Computed values

Calculations on BaO$_{5}$Sm$_{2}$Zn (Pnma) with r2SCAN+rVV10 yield a volume of 14.4 Å³ per atom. Experimentally, it has a volume of 14.59 Å³/atom (diffraction).

Calculations on FeO$_{3}$Si (Pbca) with r2SCAN+D4 yield a volume of 10.8 Å³ per atom. Experiment gives it a volume of 10.94 Å³/atom (297 K, diffraction).

With LAK, we obtain for Cr$_{2}$O$_{3}$ (R$\bar{3}$c) a volume of 9.9 Å³ per atom. Experimentally, Cr2O3 (R-3c) has a volume of 9.64 Å³/atom (298 K, diffraction).

With hybrid DFT (HSE06), we obtain for monoclinic AlCl3 (C2/m) a volume of 26.5 Å³ per atom. As measured, it has a volume of 22.09 Å³/atom (diffraction).

Calculations on ClNaO$_{3}$ (P2$_{1}$3) with SCAN yield a volume of 13.6 Å³ per atom. Measurements on it find a volume of 14.24 Å³/atom (diffraction).

With SCAN, we obtain for monoclinic O$_{3}$W (P2$_{1}$/c) a volume of 13.2 Å³ per atom. In experiments on it, the volume is 13.22 Å³/atom (diffraction).

With r2SCANh, we obtain for Ni2NbAl (Fm-3m) a volume of 13.1 Å³ per atom.

Calculations on claudetite (As$_{2}$O$_{3}$) with PBE+D3 yield a volume of 15.8 Å³ per atom. As measured, it has a volume of 15.41 Å³/atom (diffraction).